First-principles data

rSCAN gives ScGa3Al2N6 (Cm, no. 8) a theoretical E_gap of 3.3 eV.
LAK gives a sheet of BiSb3S3Te3 (remark: doubtful) an ionization energy of 5.4 eV.
PET-OMat-S (machine-learned potential) gives InGa3SbP3 (R3m, no. 160) an isotropic aggregate VP of 4.814 km/s, a polycrystalline transverse sound velocity of 2.774 km/s and an elastic Debye temperature θD of 316.2 K.
GGA-PBEsol predicts that the ordered Si0.5Sn0.5(11-20) surface (P6_3mc, no. 186) (6.3 Å thick hydrogen-passivated film) has a theoretical lowest direct band-gap energy E_dir of 2.244 eV.
r²SCAN predicts that the (11-20) surface of wurtzite CdSe (P63mc) (6.4 Å film) has an ionization energy of 6.1 eV. In the lab, CdSe (P63mc) shows an ionisation energy of 6.62 eV (photoemission).
PW91 predicts that a sheet of VSnS2Se2 has a net magnetization of 0.1 μB per atom.
r2SCAN+rVV10 gives a Sb_Mo center in TaMoTe4 (P-6m2, no. 187) (on 1 of 4 sublattice sites) (remark: doubtful) a density of states within about 0.4 eV of the Fermi energy of 0.578 states/eV per atom.
GGA-PBEsol gives the InCu3O2(0001) surface (R-3m, no. 166) (d_slab = 6.5 Å) a mean nearest-neighbor separation of 1.915 Å, a film thickness measured between the outermost atomic centers of 4.060 Å and a minimum atomic pair distance r_min of 1.824 Å.